{"formula": "ZrB12", "sg": "Fm-3m", "case": "(001) surface, 7.4 Å film", "xc": "LDA", "γ_surf [J/m^2]": 4.22}
{"formula": "MoO3-II", "case": "N_O center (site 2 of 3), 1 out of 24", "measured": "undoped MoO3 (Pnma): optical gap = 3.05 eV (approximate)", "xc": "HSE06@PBE", "computed largest Eg near the Fermi energy [eV]": 2.509, "computed energy of the lowest unoccupied state relative to the highest occupied state [eV]": 2.509, "total magnetization of the cell [Bohr magnetons]": 1, "largest local spin magnetic moment μ_spin [Bohr magnetons]": 0.267}
{"formula": "HT-clinoenstatite MgSiO3", "case": "(001) surface plane, slab thickness = 4.9 Å", "xc": "LDA", "ionisation energy [eV]": 6.05}
{"formula": "MoReS2Te2", "sg": "Imm2, No. 44", "xc": "PBEsol", "lattice constant a [Å]": 6.940, "b-axis lattice constant [Å]": 7.220, "lattice constant c [Å]": 10.16, "density ρ [g/cm³]": 7.846, "mean NN distance [Å]": 2.480, "smallest interatomic separation [Å]": 2.334}
{"formula": "Si5Ge3", "sg": "P-43m, No. 215", "xc": "revPBE", "enthalpy of formation [eV atom⁻¹]": 0.03}
{"formula": "TaTi", "sg": "Pm-3m, No. 221", "case": "(110) surface plane, slab thickness = 11.6 Å", "xc": "MACE-MPA-0 (machine-learned potential)", "γ_surf [J/m^2]": 1.77}
{"formula": "Li2TaNbO6", "sg": "R3, No. 146", "case": "Mg_Li center (site 1 of 2), 1 out of 8", "xc": "PBE+U", "remark": "doubtful", "total magnetization of the cell [Bohr magnetons]": 0.008, "largest local spin magnetic moment μ_spin [Bohr magnetons]": 0.002}
{"formula": "α-GeS", "measured": "smallest direct gap = 1.6 eV (single crystal, room-temperature absorption)", "xc": "rev-vdW-DF2", "computed direct band gap [eV]": 1.176}
{"formula": "wurtzite SiGe", "sg": "P63mc", "case": "(11-20) surface, 5.9 Å film, hydrogen-capped", "measured": "Si0.5Ge0.5 (alloy, amorphous): optical gap = 1.43 eV (film, hydrogenated a-Si,Ge:H, about 50 at.% Ge, magnetron sputtered, Tauc plot)", "xc": "PBEsol", "computed energy band gap [eV]": 2.09}
{"formula": "InGaAlAs3", "sg": "P3m1", "case": "(11-20) surface, 6.2 Å film", "xc": "HSE06@PBE", "computed direct band gap [eV]": 1.224}
{"formula": "HgCd2ZnO4", "sg": "P3m1, No. 156", "case": "(11-20) surface plane, slab thickness = 8.7 Å", "xc": "vdW-DF2", "remark": "doubtful: it includes the strain energy of another functional's geometry", "γ_surf [J/m^2]": 0.80}
{"formula": "Heusler TiRu2Al", "sg": "Fm-3m, No. 225", "case": "(110) surface plane, slab thickness = 4.3 Å", "xc": "LDA", "density of electronic states g(E) within roughly 0.2 eV on either side of the Fermi level [states/eV per atom]": 1.141}